First-principles data

PBE run on Sr2SnZrO6 (space group Amm2), at 8 gigapascals finished: volume = 14 Å³ per atom
rigid-ion Morse (force field) run on CaZrO3 (space group Cm) finished: shear modulus (Hill average) = 36.55 GPa, Young's modulus (Hill average) = 98.47 GPa, Poisson's ratio (Hill average) = 0.347, longitudinal speed of sound in a polycrystal = 5.918 km/s, transverse speed of sound in a polycrystal = 2.864 km/s, elastic Debye temperature = 403.8 K; vs experiment: CaZrO3 (Pnma): Young's modulus = 180 GPa (ceramic)
PBE run on face-centered cubic Ni finished: magnetic moment = 0.6 μB per atom; vs experiment: saturation moment per atom = 0.61 μB (fcc, 0 K)
PBE run on rutile-type CaBr2 (space group P42/mnm), at 3 gigapascals finished: calculated smallest direct gap = 4.382 eV
optB88-vdW run on HgSnAsBi (space group R3m), at 4 gigapascals finished: volume = 32 Å³ per atom
MS2 run on GaS, ultrathin sheet finished: ionization energy = 6.5 eV
RPBE run on InGaSb2 (space group P3m1) finished: formation energy = -0.1 eV per atom
PBEsol run on ScHf5 (space group P-62m) finished: density of states within about 0.2 eV of the Fermi level = 0.659 states/eV per atom
PBEsol run on SnS (space group Pnma), +3% (100) biaxial strain finished: calculated band gap = 0.8 eV; vs experiment: unstrained SnS (orthorhombic (GeS-type, Pnma)): band gap = 1.16 eV (single crystal, 20 K, x-polarised optical absorption)
PBEsol run on KBi2 (space group Fd-3m) (remark: doubtful) finished: density of states within about 0.2 eV of the Fermi level = 0.614 states/eV per atom
PBEsol run on Zr2SiPb (space group Pmn21) finished: volume = 21 Å³ per atom
PBE+D3(BJ) run on BiVTe4 (space group Pmn21), in the BiTaTe4 lattice finished: density of states within about 0.4 eV of the Fermi level = 0.709 states/eV per atom, spin polarisation near the Fermi level = 38.28 %, largest spin moment on one atom = 1.286 μB
PBEsol run on InSbNi2O6 (space group R3), -2% (0001) biaxial strain finished: volume = 11 Å³ per atom
PBEsol run on KLiNb2O6 (space group R32), at 3 gigapascals finished: volume = 12 Å³ per atom
PBE+D3(BJ) run on ReMoS2Se2 (space group P3m1) finished: density of states at the Fermi level = 0.518 states/eV per atom, shear modulus (Hill average) = 38.80 GPa, Young's modulus (Hill average) = 94.49 GPa, elastic constant C11 = 164.4 GPa, elastic constant C12 = 23.09 GPa, elastic constant C13 = 26.01 GPa
PBEsol run on Ag3Cu3In2 (space group Pmm2), +1% uniaxial strain parallel to [100] finished: calculated band gap = 0.0 eV
PET-OMat-S (machine-learned potential) run on Ga5SbAs6 (space group P3m1) finished: volume = 26 Å³ per atom
rev-vdW-DF2 run on W2SSeTe2 (space group P3m1), at 2 gigapascals finished: calculated band gap = 0.5 eV
PET-OMAD-S (machine-learned potential) run on CuBiOTe (space group P4/nmm), ε = +3% along [001], all other strain components zero finished: energy relative to the unstrained cell = 4.778 meV/atom, uniaxial stress, positive in tension = 2.668 GPa
PBEsol run on Mg4GeSiO8 (space group P3m1), +0.8% uniaxial strain parallel to [0001] finished: mean transverse strain = -0.196 %
SCAN run on InGa3Al2N6 (space group Cm), +3% (010) biaxial strain finished: calculated band gap = 1.6 eV
PBEsol run on PbVN2F2 (space group Pm) finished: mean distance from the Pb site to its 6 nearest neighbours = 2.378 Å
PBEsol run on InBi (space group F-43m), +2% (110) biaxial strain (remark: doubtful) finished: density of states within about 0.2 eV of the Fermi level = 0.105 states/eV per atom, energy relative to the unstrained cell = 4.423 meV/atom
PBEsol run on In2GaAlP4 (space group R3m), in the In2GaAlAs4 lattice finished: calculated smallest direct gap = 0.327 eV
r2SCAN run on MnFePd3Ni3 (space group Pmmm), +2.4% uniaxial strain parallel to [010] finished: density of states within about 0.2 eV of the Fermi level = 0.487 states/eV per atom, spin polarisation near the Fermi level = -43.94 %, largest spin moment on one atom = 4.009 μB, energy relative to the unstrained cell = 3.609 meV/atom, uniaxial stress, positive in tension = 3.799 GPa
r²SCAN+rVV10 run on ZrSe2 (space group P-3m1), on the lattice of PtSe2 (remark: doubtful: it relaxed to a cell whose proportions differ from the given one's by over 8%; without LO-TO splitting) finished: highest zone-center phonon = 269 cm⁻¹
LDA run on HgZnS2 (space group P3m1) finished: electron effective mass = 0.05 electron masses
SCAN run on HfMoN2 (space group P-3m1), +2.25% uniaxial strain parallel to [1-100] (remark: doubtful) finished: mean Fermi velocity = 3.399 10⁵ m/s
PBEsol run on Zn4GeSiO8 (space group P3m1) finished: formation energy = -1.8 eV per atom
Stillinger-Weber (force field) run on MoSSe, sheet (remark: without LO-TO splitting) finished: highest zone-center phonon = 490 cm⁻¹
PBE+D3(BJ) run on TaMoS4 (space group Pm) finished: mean distance from the Ta site to its 6 nearest neighbours = 2.447 Å
PBE+D3(BJ) run on TaHfSe4 (space group P2/m) finished: shortest distance from Se to its first shell of neighbours = 2.603 Å, longest distance from Se to its first shell of neighbours = 2.656 Å